Calculated properties

crystal	symmetry	case	functional	result	lab value
ordered W0.75Mo0.25C	P-6m2, hexagonal	-	DFT (r2SCAN)	mean density of states in a window of roughly ±0.2 eV centred on EF 0.153 states/eV per atom	-
Ta4GaC2As	P-6m2, hexagonal	-	DFT-LDA	atomic volume 13.8 Å3/atom	-
AlB2-type ZrB2	-	-	DFT (r2SCAN)	atomic volume 10.3 Å3/atom	volume 10.18 Å³/atom (diffraction)
BaPbI	R-3m, rhombohedral	-	rVV10	lowest zone-center optical phonon frequency (negative if imaginary) 38.02 cm-1	-
Mg4Bi2AsPO12	Amm2, orthorhombic	-	r²SCAN+D3(BJ)	mean electronic dielectric constant ε∞ 3.375; long-wavelength index of refraction (isotropic average) 1.837	-
PbTi2O5	Pmmn, orthorhombic	external pressure of 1.5 GPa	DFT (PBEsol)	theoretical min. direct gap 2.290 eV	-
K3P	P6_3/mmc, hexagonal	-	DFT (PBEsol)	lowest zone-center optical phonon frequency (negative if imaginary) 59.42 cm-1	-
Ga2AlTe3	C2/m, monoclinic	ε_[010] = -1.2%, uniaxial	r²SCAN+D3(BJ)	atomic volume 30.7 Å3/atom	-
pyrite-type MgO2	-	-	PET-MAD-S 1.6 (machine-learned potential)	atomic volume 9.4 Å3/atom	-
orthorhombic BaSi2	Pnma, orthorhombic	biaxially strained by +1.6% in the (010) plane	SG4	energy relative to the unstrained structure 2.602 meV/atom; average in-plane stress (tensile positive) 0.960 GPa	-
ordered InAs0.25Sb0.75	Pmm2, orthorhombic	biaxially strained by -2% in the (001) plane	PET-OMat-S (machine-learned potential)	atomic volume 34.1 Å3/atom	-
Ni3N	P6322	+2.4% biaxial strain in the (10-10) plane, other dimensions held	DFT (PBEsol)	mean density of states in a window of roughly ±0.2 eV centred on EF 0.641 states/eV per atom; energy relative to the unstrained structure 16.13 meV/atom; average in-plane stress (tensile positive) 10.51 GPa	-
ZrCu2Sn	Fm-3m	-	DFT (r2SCAN)	lowest zone-center optical phonon frequency (negative if imaginary) 123.7 cm-1	-
Ba3In2As3P	C2	at 4 GPa	hybrid DFT (HSE06)	lattice constant a 14.01 Å; lattice constant b 10.85 Å; c 6.946 Å; density 5.644 g/cc; average distance from each atom to its closest neighbor 2.765 Å; minimum first-shell coordination distance d_min of In 2.539 Å	-
AgCuHgGeS4	I-4, tetragonal	-	DFT (PBEsol)	atomic volume 20.9 Å3/atom	-
Cs3Na3H4F2	Amm2	-	r²SCAN+D3(BJ)-ATM	theoretical E_gap 2.21 eV	-